Compound; Symmetry; Case; Functional; Remark; Result; experiment
orthorhombic Sc3TaN4; No. 65; -; DFT-r2SCAN; -; electronic DOS in a window of about ±0.2 eV centered on the Fermi energy 0.218 states/eV per atom; -
monoclinic CuBrCl; No. 11; -; r2SCAN+D3(BJ); doubtful; "Voigt–Reuss–Hill shear modulus 11.13 GPa; isotropic Young's modulus in the Voigt–Reuss–Hill (VRH) scheme 28.14 GPa; largest on-site spin moment 0.529 Bohr magnetons; Hill-averaged Poisson ratio 0.264"; -
orthorhombic GaAlAsSb; No. 25; biaxially strained by -1.6% in the (001) plane; DFT-r2SCAN; -; "strain energy 4.372 meV atom⁻¹; avg. in-plane stress (+ = tension) -1.737 GPa"; -
Ti2NbCu; Fm-3m; -; AM05; -; "electronic DOS in a window of about ±0.2 eV centered on the Fermi energy 0.906 states/eV per atom; ⟨vF⟩ 2.758 10⁵ m/s"; -
monoclinic MoGeSi; No. 12; -; DFT-r2SCAN; -; E_f -0.3 eV/atom; -
orthorhombic HfCoZn; No. 63; uniaxial strain ∥ [100]: -0.75%; SevenNet-l3i5 (machine-learned potential); -; lowest zone-center optical phonon frequency (negative if imaginary) 89.14 cm^-1; -
cubic MgIn2ZnF6; No. 225; -; DFT (LDA); -; electron band mass 0.41 m₀; -
ZnSeF; C2; +2.4% biaxial strain in the (001) plane; DFT-HSE06; -; calculated energy band gap 2.7 eV; -
tetragonal Rh2ZnMg; No. 123; -; PBEsol+DMFT; -; "largest long-lived d-shell local moment in the paramagnetic state 0.072 Bohr magnetons; instantaneous d-shell moment (maximum over sites) 1.042 Bohr magnetons; quasiparticle mass enhancement factor m*/mb 1.167"; -
monoclinic CsRbK2Cl4; No. 10; -; DFT-PBEsol; -; electron band mass 0.42 m₀; -
rhombohedral fluorine (F); No. 166; pressure: 3 GPa; rVV10; without LO-TO splitting; maximum zone-center phonon frequency (no LO-TO splitting) 893 cm^-1; -
orthorhombic TiMo2NbC4; No. 25; -; DFT (LDA); -; V/N 10 Å³/atom; -
fluorite-type cobalt disilicide; No. 225; biaxially strained by +2% in the (110) plane; DFT (LDA); -; V/N 13 Å³/atom; unstrained CoSi2 (Fm-3m): volume 12.87 Å³/atom (diffraction)
tetragonal LiYO2; No. 141; -; MACE-MPA-0+D3(BJ) (machine-learned potential); "doubtful: it relaxed to a cell whose proportions differ from the given one's by over 8%; without LO-TO splitting"; maximum zone-center phonon frequency (no LO-TO splitting) 473 cm^-1; -
tetragonal BaRh2GeAs; No. 107; biaxially strained by -1.5% in the (001) plane; vdW-DF2; -; "electronic DOS in a window of about ±0.2 eV centered on the Fermi energy 0.521 states/eV per atom; strain energy 3.632 meV atom⁻¹; avg. in-plane stress (+ = tension) -1.675 GPa"; -
cubic VMo2Mn; No. 216; -; DFT-PBEsol; -; lowest zone-center optical phonon frequency (negative if imaginary) 212.4 cm^-1; -
LuInN2; I41/amd; -; DFT-PBEsol; without LO-TO splitting; maximum zone-center phonon frequency (no LO-TO splitting) 499 cm^-1; -
Al3P2As; I-4m2; -; DFT-PBEsol; -; "elastic stiffness c13 62.02 GPa; elastic stiffness c33 120.8 GPa; elastic stiffness c44 56.62 GPa; Hill-averaged Poisson ratio 0.273; empirically estimated Vickers hardness 6.609 GPa; speed of sound (longitudinal, polycrystalline) 7.025 km s⁻¹"; -
hexagonal Ba2CuAu; No. 194; -; DFT-r2SCAN; without LO-TO splitting; maximum zone-center phonon frequency (no LO-TO splitting) 134 cm^-1; -
rhombohedral MgCd2Zn2O5; No. 160; -; SevenNet-0+D3(BJ) (machine-learned potential); -; lowest zone-center optical phonon frequency (negative if imaginary) 36.70 cm^-1; -
orthorhombic GaAl2As3; No. 44; -; DFT-HSE06; -; calculated energy band gap 2.1 eV; -
orthorhombic Hf3RuN4; No. 65; -; PBEsol+DMFT; -; "largest long-lived d-shell local moment in the paramagnetic state 0.650 Bohr magnetons; instantaneous d-shell moment (maximum over sites) 1.457 Bohr magnetons; quasiparticle mass enhancement factor m*/mb 2.220"; -
rhombohedral KNaLiSb; No. 160; -; MACE-MPA-0 (machine-learned potential); -; "elastic stiffness c44 7.60 GPa; Hill-averaged Poisson ratio 0.233; speed of sound (longitudinal, polycrystalline) 3.441 km s⁻¹; transverse elastic wave velocity in the polycrystal 2.031 km s⁻¹; Debye temperature from elastic constants 209.0 K"; -
stannite Cu2ZnGeS4; I-42m; -; DFT-HSE06; -; E_f -0.6 eV/atom; -